DFT results

r²SCAN gives rhombohedral Mg2LaTaO6 (R-3) (P = 10 GPa) an average volume per atom of 12.2 A^3/atom. HSE predicts that tetragonal Ta2Ag9Ni (P4/mmm) (remark: doubtful) has a maximum local spin moment of 1.786 Bohr magnetons. HSE06+D3(BJ) gives monoclinic C2H4As4 (Cc) a calculated bandgap energy of 2.12 eV. vdW-DF-C09 predicts that InAu2Al2P5 (C2221) (on the lattice of InGa2Al2P5) has a density of electronic states g(E) within roughly 0.4 eV on either side of the Fermi level of 0.402 states/eV per atom. GGA-PBEsol gives trigonal ZrPd2O6 (P-31m) a hole effective mass (harmonic mean over directions) of 1.370 m₀. GGA-PBEsol predicts that monoclinic SrY2S4 (P2/m) has a formation energy from the elements of -2.17 eV/atom. MACE-MPA-0 (machine-learned potential) gives tetragonal GdCdAsO (P4/nmm) an elastic stiffness constant C44 of 11.28 GPa, a Poisson's ratio (Voigt–Reuss–Hill average) of 0.367, a longitudinal sound speed in the polycrystalline material of 3.756 km/s, a polycrystalline shear wave velocity of 1.723 km/s and an elastic-constant Debye temperature TD of 215.3 K. GGA-PBEsol predicts that HfPdAu (I4mm) has a lowest optical-branch frequency at the BZ center (negative for an imaginary mode) of 121.8 cm-1. GGA-PBEsol gives hexagonal Y3O (P6322) an a-axis lattice constant of 6.099 angstrom, a lattice parameter c of 5.553 angstrom, a theoretical density of 5.250 g/cm^3 and a mean nearest-neighbor separation of 2.419 angstrom. SevenNet-0+D3(BJ) (machine-learned potential) predicts that tetragonal Ag2InAsS4 (I-4) (remark: without LO-TO splitting) has an ω_max(Γ) of 272 cm-1. GGA-PBEsol predicts that TaCr3S8 (R-3m) (spins parallel) has a density of electronic states g(E) within roughly 0.4 eV on either side of the Fermi level of 0.526 states/eV per atom, a spin polarization P close to the Fermi level of 64.17 % and a maximum local spin moment of 2.352 Bohr magnetons. r2SCAN+rVV10 predicts that monoclinic CoSn (C2/m) has a calculated bandgap energy of 0.00 eV. When CoSn (P6/mmm) is measured, the band gap is 0 eV (metallic, no gap).